Calculated properties

Within r²SCAN, Ga$_{3}$InAs$_{2}$Sb$_{2}$ (P3m1) is found to have an atomic volume of 27.3 A^3/atom.
Hg$_{5}$CdTe$_{6}$ (P31m) was studied in PBEsol, where its atomic volume equals 34.6 A^3/atom.
MoHfN$_{2}$ (P-6) was studied in PBEsol, where its atomic volume equals 11.4 A^3/atom.
Within PBEsol, Ru$_{3}$IrSi$_{4}$ (Pm) is found to have an atomic volume of 13.4 A^3/atom.
Within MACE-MPA-0 (machine-learned potential), AlGaLa$_{2}$O$_{6}$ (P4/mcc) is found to have an atomic volume of 11.6 A^3/atom.
Ag$_{2}$Mg (C2/m) was studied in EAM (force field) (remark: doubtful: it relaxed to a cell whose proportions differ from the given one's by over 8%), where its atomic volume equals 18.6 A^3/atom.
When RuZr (Pm-3m) at ambient pressure is measured, the volume is 17.16 Å³/atom (diffraction). Within MS2, B2 RuZr (Pm-3m) (under 5 GPa pressure) is found to have an atomic volume of 16.7 A^3/atom.
PdSeS (P2$_{1}$/c) (+2% uniaxial strain parallel to [001]) was studied in rev-vdW-DF2, where its atomic volume equals 19.9 A^3/atom.